Calculated properties

As measured, VSe (P63/mmc) has a volume of 16.59 Å³/atom (diffraction). We ran DFT (r2SCAN) on orthorhombic vanadium(II) selenide (VSe) (Cmcm) and found that its volume is 18.5 Å³/atom.
When orthorhombic ordered W0.75Mo0.25O3 (Pmm2) (+3% axial strain in the [001] direction) is calculated with HSE06@PBE, the calculated smallest direct gap is 1.998 eV.
We ran PET-MAD-S 1.6 (machine-learned potential) on Nb4AlCN4 (R3m) (at 7.5 GPa) and found that its volume is 10.2 Å³/atom.
In experiments on RbF (Fm-3m), the bulk modulus is 26.2 GPa. When RbF (Pm-3m) is calculated with PBE+D3(BJ), the bulk modulus is 32 GPa.
When monoclinic ordered Zn0.25Cd0.75S (Cm) (ordered, space group P1, 46% unlike pairs) is calculated with DFT (PBEsol), the volume is 23.3 Å³/atom.
When tetragonal strontium lanthanum iron oxide SrLaFe2O6 (P4/mmm) (-1% axial strain in the [001] direction) is calculated with DFT (PBEsol), the lattice constant a is 3.814 Å, the lattice constant c is 7.544 Å, the density is 6.571 g/cm³, the mean distance to the nearest neighbour is 2.046 Å, the shortest distance from La to its first shell of neighbours is 2.633 Å and the longest distance from La to its first shell of neighbours is 2.697 Å.
In the lab, InI (Cmcm) shows a volume of 37.35 Å³/atom (diffraction). We ran PET-OMat-S (machine-learned potential) on cubic indium monoiodide (InI) (Pm-3m) and found that its volume is 38.0 Å³/atom.
Experiment gives GeTe (R3m) a shear modulus of 23.4 GPa (ultrasonic pulse-echo time of flight) and a transverse speed of sound of 1.8 km/s (polycrystal, resonant ultrasound spectroscopy). Experiment gives GeTe (rhombohedral, R3m) a Young's modulus of 58.5 GPa (ceramic, 300 K, derived from ultrasonic sound velocities), a Poisson's ratio of 0.25 (ceramic, 300 K, derived from ultrasonic sound velocities) and a longitudinal speed of sound of 3.384 km/s (ceramic, 300 K, ultrasonic flaw detector). When hexagonal germanium(II) telluride (GeTe) (P6_3/mmc) is calculated with DFT (PBEsol), the shear modulus (Hill average) is 29.30 GPa, the Young's modulus (Hill average) is 73.81 GPa, the energy relative to the R3m structure is 66.76 meV/atom, the Poisson's ratio (Hill average) is 0.259, the longitudinal speed of sound in a polycrystal is 3.855 km/s and the transverse speed of sound in a polycrystal is 2.198 km/s.
When FeB-type hafnium monosilicide (+1% axial strain in the [100] direction) is calculated with DFT (LDA), the density of states within about 0.2 eV of the Fermi level is 0.238 states/eV per atom.
When monoclinic ordered Si0.5Ge2.5N4 (Pm) (under biaxial strain of +1.5% in the (001) plane) is calculated with DFT (LDA), the volume is 12.1 Å³/atom.
We ran PW91 on ScAs (Fm-3m) (on the lattice of ScS) and found that its density of states within about 0.2 eV of the Fermi level is 0.128 states/eV per atom.
As measured, ScN (rock-salt, Fm-3m) has a smallest direct gap of 2.1 eV. When h-scandium(III) nitride (P6_3/mmc) is calculated with LAK, the calculated smallest direct gap is 1.808 eV.
When an ultrathin sheet of ordered Zr0.5Ti0.5Se2 (biaxial strain ε∥ = -1.6%) is calculated with GFN1-xTB (tight binding), the lowest optical phonon at the zone centre (negative if imaginary) is 56.13 cm⁻¹.
We ran DFT (r2SCAN) on triclinic rubidium tin oxide Rb4SnO4 (P-1) and found that its calculated band gap is 2.66 eV.
When monoclinic hafnium molybdenum sulfide HfMoS4 (Pm) is calculated with DFT (LDA), the density of states within about 0.2 eV of the Fermi level is 0.548 states/eV per atom.
Experiment gives BaTiO3 (P4mm) a band gap of 3.2 eV (undoped). When tetragonal perovskite barium titanium oxide is calculated with DFT (LDA), the calculated band gap is 1.73 eV.